Calculated properties

lead titanate (PbTiO3) (Amm2, no. 38) by DFT-HSE06 => calculated E_gap 3.3 eV
zinc orthotellurate (Zn3TeO6) (R3, no. 146), -3.6% biaxial strain in the (0001) plane, other dimensions held by PBE+D3(BJ) => calculated E_gap 1.4 eV
Ag5PS4Cl2 (Amm2, no. 38), +3% uniaxial strain along [001] by DFT-r2SCAN => calculated E_gap 1.8 eV; vs lab value: unstrained Ag5PS4Cl2 (Amm2): optical gap 2.71 eV (at room temperature, by diffuse reflectance)
TiGe (F-43m, no. 216), on the lattice of SnGe by DFT-PBEsol => calculated E_gap 0.3 eV
HfO2 (P42/nmc) by BLYP => calculated E_gap 4.7 eV; vs lab value: HfO2 (P21/c): band gap 5.9 eV
MoW3S2Se6, sheet, +2% biaxial strain in its plane by DFT-PBEsol => calculated E_gap 1.4 eV
Pb2SnO3 (P21/m, no. 11), -1.2% uniaxial strain along [100] by HSE06@PBE => calculated E_gap 1.0 eV
mercury indium selenide (HgIn2Se4) (Aem2, no. 39) by HSE06@PBE => calculated E_gap 1.1 eV; vs lab value: HgIn2Se4 (I-4): band gap 1.58 eV (experimental column of Table 2)